Simulation summary

With DFT (PBE), we obtain for TiMoO4F2 (Pmmm) (at 2 GPa) (remark: doubtful) a near-Fermi-level density of states (DOS, window half-width ≈ 0.2 eV) of 0.232 states/eV per atom.
Calculations on rock-salt LiCl (Fm-3m) (at 6 GPa) with DFT-LDA yield a hole effective mass (harmonic mean over directions) of 1.068 mₑ.
With rSCAN, we obtain for the hafnium platinum sulfide HfPtS₄ (P2/m, monoclinic) a calculated direct gap Eg,dir of 1.136 eV.
With PET-OMAD-S (machine-learned potential), we obtain for the cesium indium chloride CsInCl₂ (Cmcm, orthorhombic) a volume per atom of 33.9 A^3/atom.
With SevenNet-l3i5 (machine-learned potential), we obtain for Ag3Bi2SbSe6 (P-3m1) a K0 of 56 GPa.
Calculations on the barium strontium niobium oxide BaSr₂Nb₃O₉ (P4/mmm, tetragonal) with optB88-vdW (remark: doubtful) yield a near-Fermi-level density of states (DOS, window half-width ≈ 0.4 eV) of 0.237 states/eV per atom.
Calculations on ordered Sn₀.₂₅Si₀.₂₅Ge₀.₅ (Cm, monoclinic) (Cm order with 44% unlike pairs) with DFT (PBEsol) yield a near-Fermi-level density of states (DOS, window half-width ≈ 0.4 eV) of 0.080 states/eV per atom.
Calculations on tetragonal germanium dioxide (+1% biaxial strain in the (001) plane) with PET-OMat-S (machine-learned potential) yield a volume per atom of 9.9 A^3/atom. When unstrained GeO2 (P42/mnm) is measured, the volume is 9.20 Å³/atom (diffraction).
With RPBE, we obtain for GaPSe4 (I-4) (-1.2% biaxial strain in the (001) plane) a volume per atom of 30.1 A^3/atom.
Calculations on the zirconium tantalum vanadium silicide ZrTaV₂Si₄ (Pmmm, orthorhombic) with MACE-MPA-0 (machine-learned potential) yield an enthalpy of formation of -0.28 eV/atom.
With DFT (PBE), we obtain for a 2D slab of Ga₄N₃Cl₃ a calculated direct gap Eg,dir of 2.163 eV.
With DFT (PBEsol), we obtain for Hg2BrI (I4mm) (+3% biaxial strain in the (110) plane) an effective mass of electrons of 0.30 mₑ.
Calculations on 3R-niobium diselenide (R3m, rhombohedral) (-4.5% biaxial strain in the (0001) plane) with PBE+D3(BJ) yield a volume per atom of 19.3 A^3/atom. When unstrained NbSe2 (R3m) is measured, the volume is 21.62 Å³/atom (diffraction).
With PBE+D3(BJ), we obtain for gallium(II) sulfide (R3m, rhombohedral) (on the lattice of GaSe) a hole effective mass (harmonic mean over directions) of 0.558 mₑ.
Calculations on VS2 (P-3m1) with PBE+D3(BJ) yield an enthalpy of formation of -0.98 eV/atom.
With r2SCAN+D3(BJ), we obtain for Ga₂InN₂As (Cm, monoclinic) a near-Fermi-level density of states (DOS, window half-width ≈ 0.2 eV) of 0.032 states/eV per atom.
Calculations on PbSnTe2 (Pmma) (-1% biaxial strain in the (001) plane) with DFT (PBEsol) yield a total energy per atom referenced to zero strain of 1.201 meV/atom and a direction-averaged in-plane stress σip (positive for tension) of -0.588 GPa.
Calculations on TiAsCl (P3m1, trigonal) (+1% biaxial strain in the (0001) plane) with PBE+D3(BJ) yield a lattice parameter along the a axis of 3.492 Å, a lattice constant c of 5.871 Å, a density of 4.239 g/cm^3, an avg. NN distance rNN of 2.507 Å, a min. Cl–1NN distance of 2.564 Å and a maximum first-shell bond length around chlorine of 2.564 Å.
With r2SCAN meta-GGA, we obtain for Y₂NBr₃ (Ibam, orthorhombic) (at 3 GPa) a hole effective mass (harmonic mean over directions) of 0.663 mₑ.
With r2SCAN meta-GGA, we obtain for rock-salt silver chloride (+3% uniaxial strain along [001]) (remark: without LO-TO splitting) a highest optical phonon frequency at Γ of 128 cm^-1. Experimentally, unstrained AgCl (Fm-3m) has a highest zone-centre phonon of 105 cm⁻¹ (290 K, far-infrared reflection).
With SevenNet-0 (machine-learned potential), we obtain for SnTiSi₂O₈ (P3, trigonal) a volume per atom of 19.5 A^3/atom.
With MACE-MPA-0 (machine-learned potential), we obtain for Cd3SeTe2 (P-3m1) a volume per atom of 27.2 A^3/atom.
With DFT (PBEsol), we obtain for InCa₂SbO₆ (P4/mmm, tetragonal) a volume per atom of 13.3 A^3/atom.
Calculations on a sheet of ScSbSeSTe with DFT (PBE) yield a lattice parameter along the a axis of 4.037 Å, a b lattice parameter of 6.992 Å, an avg. NN distance rNN of 2.707 Å, a geometric thickness (center to center of the outermost atoms) of 6.845 Å, a min. Se–1NN distance of 2.646 Å and a maximum first-shell bond length around selenium of 2.819 Å.
Calculations on AgZn3SbO6 (R-3c) with MACE-MPA-0 (machine-learned potential) yield a volume per atom of 13.0 A^3/atom.
With DFT-LDA, we obtain for B₂NP (R3m, rhombohedral) (+1.6% biaxial strain in the (11-20) plane) (remark: without LO-TO splitting) a highest optical phonon frequency at Γ of 968 cm^-1.
Calculations on Al₂NP (R3m, rhombohedral) (-2% uniaxial strain along [1-100]) with TPSS yield a calculated VBM–CBM gap of 0.00 eV.
Calculations on Mo₂W₂SeTe₇ (Pm, monoclinic) with rev-vdW-DF2 yield an enthalpy of formation of -0.20 eV/atom.
With PBE0@PBE, we obtain for cesium silver indium chloride double perovskite (Fm3̄m, cubic) (+1.5% biaxial strain in the (001) plane) a calculated direct gap Eg,dir of 2.926 eV.
With AM05, we obtain for Ge₂InNbO₆ (Amm2, orthorhombic) a calculated direct gap Eg,dir of 2.646 eV.
Calculations on ordered GeS₀.₂₅Se₀.₇₅ (Pm, monoclinic) (on the lattice of Sn4SSe3) with GW (G₀W₀@PBE) yield a calculated VBM–CBM gap of 1.49 eV. In experiments on GeS0.25Se0.75 (alloy, Pnma), the band gap is 1.27 eV (nanostructure, diffuse reflectance).
Calculations on fcc titanium with DFT (PBE) yield a C44 of 58.99 GPa.